Computed values

* lead germanide PbGe9 (Cm): PBEsol volume 24.7 Å³ per atom
* AlIn4GaTe3Se3, sheet, -0.75% biaxial strain in its plane: HSE06@PBE calculated band gap 2.33 eV
* scheelite-type KTcO4 (I41/a), at 6 GPa: PBE calculated smallest direct gap 3.232 eV
* Pt2Au2CdGe (P-6m2): MACE-MPA-0 (machine-learned potential) formation energy -0.12 eV per atom
* SrTi2SnO6 (P4/mmm): MACE-MPA-0 (machine-learned potential) volume 12.3 Å³ per atom
* CaClF (P4/nmm), at the lattice parameters of SrFCl: PBE mean distance to the nearest neighbour 2.685 Å, mean distance from the Ca site to its 4 nearest neighbours 2.446 Å
* Mg4Al6O12S (I-43m), on the lattice of Cd4Al6O12S: PBE0@PBE calculated smallest direct gap 5.014 eV
* CsCl-type MnV: PBE density of states within about 0.2 eV of the Fermi level 0.377 states/eV per atom, mean Fermi velocity 4.761 10⁵ m/s
* SnZnO2 (P4mm), at 3 GPa: GLLB-SC (remark: doubtful) hole mass (harmonic mean over directions) 0.587 m_e
* Ru8CuAl7 intermetallic (I4/mmm), +1.5% (001) biaxial strain, out-of-plane dimension fixed: r²SCAN (remark: doubtful) energy relative to the unstrained cell 8.975 meV/atom
* SSeZn2 (R3m), P = 2 GPa: PBE hole mass (harmonic mean over directions) 0.305 m_e
* PtCu intermetallic (P3m1), biaxial ε_∥ = +0.75%, (0001) plane: RPBE density of states within about 0.2 eV of the Fermi level 0.559 states/eV per atom
* Ag3AsBi2Se6 (P-3m1): r²SCAN (remark: doubtful) density of states within about 0.4 eV of the Fermi level 0.061 states/eV per atom
* β-quartz O2Si, biaxial ε_∥ = +1.2%, (0001) plane: PBEsol strain normal to the (0001) plane -1.452 %
* indium gallium nitride In3GaN4 (Pm), biaxial ε_∥ = +0.75%, (001) plane: PBE lattice constant a 5.701 Å, lattice constant b 3.510 Å, lattice constant c 6.029 Å, density 6.473 g/cm³, mean distance to the nearest neighbour 2.081 Å, shortest distance from N to its first shell of neighbours 1.981 Å
* CGe3 (P3m1): PBE+D3(BJ) bulk modulus 83 GPa
* barium strontium titanium oxide BaSrTi2O6 (P4/mmm): PBE (remark: doubtful) formation energy -3.12 eV per atom
* Ge2SeSnTe2 (P-3m1): r²SCAN volume 26.8 Å³ per atom
* Se7Ta2TeW2 (Pm): optB88-vdW formation energy -0.62 eV per atom
* AsBrCaTi (Pmm2): PBEsol magnetic moment 0.44 μB per atom
* MgZn2-type Fe2Sc, in the ferromagnetic phase: WC magnetic moment 0.75 μB per atom; vs measured: Fe2Sc (P63/mmc): net moment = 0.773 μB/atom (at 4 K, from magnetisation isotherms, on a powder)
* Al2BGaInP5 (R3m): PET-OMAD-S (machine-learned potential) volume 19.5 Å³ per atom
* melilite-type Ge2MgO7Sr2, ε = +1% along [001], all other strain components zero: rSCAN electron effective mass 0.42 electron masses
* AsIn4PSb2 (Cm), biaxial ε_∥ = +3%, (001) plane: PBE (remark: doubtful) density of states within about 0.2 eV of the Fermi level 0.037 states/eV per atom
* BaClPSr (P4/mmm): PBEsol density 3.995 g/cm³, mean distance to the nearest neighbour 3.115 Å, lattice constant a 4.409 Å, lattice constant c 6.230 Å, mean distance from the P site to its 6 nearest neighbours 3.117 Å
* scandium niobium sulfide ScNbS4 (P2/m), biaxial ε_∥ = +0.75%, (100) plane: rev-vdW-DF2 density of states within about 0.2 eV of the Fermi level 0.132 states/eV per atom, energy relative to the unstrained cell 1.021 meV/atom, mean in-plane stress, positive in tension 1.117 GPa
* Sr2TiMnO6 (P4/mmm): PW91 (remark: not the ground state; doubtful: it includes the strain energy of another functional's geometry) formation energy -2.89 eV per atom
* HfZrO4 (P-4m2), +1.12% shear strain between [110] and [001]: AM05 (remark: doubtful) hole mass (harmonic mean over directions) 1.191 m_e
* thenardite (Na2SO4) (Fddd): LDA electron effective mass 0.52 electron masses
* magnesium vanadium oxide MgV2O6 (C2/m), uniaxial strain ε = +0.8% along [100]: PBEsol lattice constant a 9.957 Å, lattice constant b 3.460 Å, lattice constant c 6.991 Å, density 3.092 g/cm³, mean distance to the nearest neighbour 1.736 Å, shortest distance from Mg to its first shell of neighbours 2.027 Å; vs measured: MgV2O6 (C2/m): a = 9.279, b = 3.502, c = 6.731 Å (powder, X-ray diffraction, on the paper's own axes)
* Bi2SeTe2, free-standing 2D crystal, in-plane strain: +0.8%, biaxial: PBEsol electron affinity 4.72 eV
* strontium magnesium sulfide SrMgS2 (R-3m): PBE lattice constant a 3.995 Å, lattice constant c 19.55 Å, density 3.245 g/cm³, mean distance to the nearest neighbour 2.766 Å